Simulation summary

We ran r²SCANh on Ba13Se9S3 [#146] (remark: the crystal is unstable) and found that its energy to give off solid Se is 4.83 eV per Se atom.
When a (201)-oriented surface of L10 PdNi is calculated with DFT (r2SCAN), the surface energy is 1.76 J/m2.
We ran r²SCAN+U fit to orders on VCrO3 [#148] (transition: Néel) and found that its mean-field Néel temperature by the fit to orders is 216 K, its Curie-Weiss temperature by the fit to orders is -48 K, its magnon bandwidth by the fit to orders is 58 meV and its magnon speed by the fit to orders is 7.1 km/s.
When BeMgO2 [#33] is calculated with DFT (r2SCAN), the net moment is 0.00 μB/atom.
When NbNi3O6 [#2] is calculated with r²SCAN+U, the energy of formation is -1.73 eV/atom.
We ran r²SCAN+U on MoLiO2 [#141] and found that its net moment is 0.00 μB/atom.
We ran r²SCAN+U on MnCa3AsF5 [#166] and found that its density is 3.58 g/cm³ and its energy above competing phases is 70 meV/atom.
We ran DFT (r2SCAN) on Fe3Mg5H20 [#82] and found that its energy of formation is -0.21 eV/atom.
When Cu3Ru4O12 [Im-3] is calculated with r²SCAN+U, the net moment is 0.37 μB/atom.
We ran r²SCAN+U+rVV10 on NiZnSb2O5 [#1] and found that its energy of formation is -1.43 eV/atom.
When Ir2NiO5 [#8] is calculated with r²SCAN+U, the energy of formation is -0.98 eV/atom.
When a (103)-oriented surface of Ga3Co4Fe [#123] is calculated with DFT (r2SCAN), the work function is 4.42 eV.
We ran DFT (r2SCAN) on Mn3Lu2Si [#166] and found that its shear modulus is 61 GPa and its Young's modulus is 144 GPa.
We ran r²SCAN+rVV10 on a (102)-oriented surface of In2FeCu3Te6 [#115] (remark: may be polar) and found that its surface energy is 0.51 J/m2.
When BiB2Se6 [#2] is calculated with r²SCAN+rVV10, the density is 4.90 g/cm³, the energy above competing phases is 23 meV/atom and the cohesive energy is 3.70 eV/atom.
We ran DFT (r2SCAN) on PdHf2O6 [P42/mnm] and found that its net moment is 0.00 μB/atom.
When ZnFe2GeN4 [Pc] is calculated with DFT (r2SCAN), the volume is 11.2 Å³/atom.
When Hf2AlO3 [#2] is calculated with DFT (r2SCAN), the volume is 13.3 Å³/atom.
When Mg5Se3 [#129] is calculated with r²SCAN+rVV10, the volume is 21.1 Å³/atom.
We ran DFT (r2SCAN) on AlInMgSiS6 [#144] and found that its bulk modulus is 31 GPa.
We ran r²SCAN+rVV10 on WMg3P4 [#1] and found that its energy of formation is -0.52 eV/atom.
We ran DFT (r2SCAN) on Al4HfGeSb [#38] and found that its energy of formation is -0.27 eV/atom.
When Ni2WO5 [P4mm] is calculated with r²SCAN+U, the largest atomic moment is 1.64 μB, the magnetisation is 0.00 T, the size of the spin polarisation at Fermi level is 0.00 % and the lead of parallel spins over the best other order is -13 meV per magnetic atom.
When delafossite CuRhO2 [R-3m] is calculated with r²SCAN+rVV10, the volume is 11.6 Å³/atom. Measurements on CuRhO2 (R-3m) find a volume of 11.71 Å³/atom (diffraction).